{"formula": "Ga1 Nb1 O6 W1", "sg": "No. 4", "xc": "DFT (r2SCAN)", "ΔE_f [eV/atom]": -2.4}
{"formula": "Hf1 Mn3 Pd1 Rh3", "sg": "No. 166", "xc": "DFT (r2SCAN)", "ΔE_f [eV/atom]": -0.6}
{"formula": "manganese dioxide (MnO2)", "sg": "No. 141", "xc": "r²SCAN+U", "maximum local moment m_max [μ_B]": 2.54, "saturation magnetization [T]": 0.00, "E(lowest non-FM order) − E(FM) [meV per magnetic atom]": -27, "experiment": "MnO2 (rutile, P42/mnm): ordered moment = 2.34 μB (for Mn, neutron scattering)"}
{"formula": "MnFe3PtB4", "sg": "P42mc", "xc": "DFT (r2SCAN)", "ΔE_f [eV/atom]": -0.3}
{"formula": "GeIr2O6", "sg": "P2/c", "xc": "DFT (r2SCAN)", "net magnetic moment μ [μB per atom]": 0.0}
{"formula": "C5H4", "sg": "No. 121", "xc": "r²SCAN+rVV10", "B_0 [GPa]": 43}
{"formula": "Se6 Ta1 V2 Zr1", "sg": "No. 1", "xc": "r²SCAN+rVV10", "net magnetic moment μ [μB per atom]": 0.0}
{"formula": "C1 O5 Sb1 Ti1", "sg": "No. 12", "xc": "r²SCAN+U+rVV10", "ΔE_f [eV/atom]": -2.0}